Calculated properties

According to RPBE, Pd2Ta (Immm, #71) (lattice parameters a < b < c) has a unit-cell parameter a of 2.925 Å, a cell parameter along the b axis of 3.884 Å and a c of 8.567 Å. Measurements on Pd2Ta (Immm) find a = 2.896, b = 3.79, c = 8.397 Å (diffraction, on the paper's own axes).
According to r2SCAN+rVV10, zinc blende ZnO co-doped with 8.33% Li and 8.33% In on the cation sites (0 GPa, Zn40Li4In4O48 quasirandom supercell, single configuration) (remark: not checked against measurements) has an a lattice parameter of 4.562 Å.
According to HSE06, polar orthorhombic (Pca21) Hf0.5Zr0.5O2 with Y on 12.5% of the cation sites and Ta on 12.5% of the cation sites (0 GPa, Hf12Zr12Y4Ta4O64 quasirandom supercell, single configuration) (remark: not checked against measurements) has an a lattice parameter of 5.271 Å, a cell parameter b of 5.063 Å and a lattice parameter c of 5.093 Å.
According to LDA, TiO2 (rutile) ((101) film at 0% biaxial strain, space group P42/mnm, the ideal rutile cell's axes) (remark: not checked against measurements) has a unit cell parameter a of 4.552 Å, a unit-cell edge length b of 4.552 Å, a c of 2.919 Å and a Vf.u. of 30.24 Å3.